[r²SCAN+U] FeCmTeO6 (P-31c): average volume per atom = 13.1 Å^3/atom
[r2SCAN] Fe9Rh7 (Pm-3m): average volume per atom = 13.2 Å^3/atom
[r²SCAN+rVV10] C18H20N2S2 (P-1): average volume per atom = 9.2 Å^3/atom [experiment: volume = 10.04 Å³/atom (298 K, diffraction)]
[r2SCAN] Na6MgO4 (P63mc): average volume per atom = 13.1 Å^3/atom
[r2SCAN] Co2FeSi (P4/mmm): average volume per atom = 11.0 Å^3/atom
[r2SCAN] CaPd12Bi3 (P4/mmm): average volume per atom = 17.2 Å^3/atom
[r2SCAN] Ti2PdAu (P4/mmm): average volume per atom = 16.1 Å^3/atom
[r²SCAN+rVV10] RhSbBr6 (C2): average volume per atom = 29.9 Å^3/atom
[r²SCAN+U] SrNi2V2O8 (I41cd): average volume per atom = 11.9 Å^3/atom [experiment: volume = 11.84 Å³/atom (diffraction)]
[r2SCAN] CrAl14 (P42/mnm): average volume per atom = 15.9 Å^3/atom
[r2SCAN] ordered Ni3Sb0.5As0.5 (P4/mmm): average volume per atom = 11.9 Å^3/atom
[r2SCAN] HfVSn (P4/nmm): average volume per atom = 19.5 Å^3/atom